- tetragonal LiFeP(100) surface [P4/nmm], film thickness 3.6 Å: LDA (remark: doubtful) density of states within about 0.2 eV of the Fermi level 1.024 states/eV per atom
- tetragonal ordered CdSe0.5Te0.5 [P-4m2]: vdW-DF-cx calculated widest gap near the Fermi level 0.473 eV, calculated gap between filled and empty levels 0.473 eV
- tetragonal Sr2CaPbO [P4/mmm]: WC (remark: doubtful) shear modulus (Hill average) 40.98 GPa, Young's modulus (Hill average) 97.21 GPa, Poisson's ratio (Hill average) 0.186, longitudinal speed of sound in a polycrystal 4.303 km/s, transverse speed of sound in a polycrystal 2.672 km/s, elastic Debye temperature 298.4 K
- ZrPI [P3m1]: LDA volume 25.5 Å³ per atom
- cubic ordered CsCd0.5Hg0.5Cl3 [Fm-3m]: r2SCAN (remark: doubtful: it includes the strain energy of another functional's geometry) formation energy -1.61 eV per atom
- Pb2SSe [R-3m], (10-10) surface, 3.7 Å film: PBE (remark: doubtful: it includes the strain energy of another functional's geometry) surface energy 0.40 J/m²
- orthorhombic ReCoP [Pnma]: PBE volume 11.9 Å³ per atom
- B1 lead sulphide: PBEsol volume 25.8 Å³ per atom [experiment: volume 25.91 Å³/atom (150 K, diffraction)]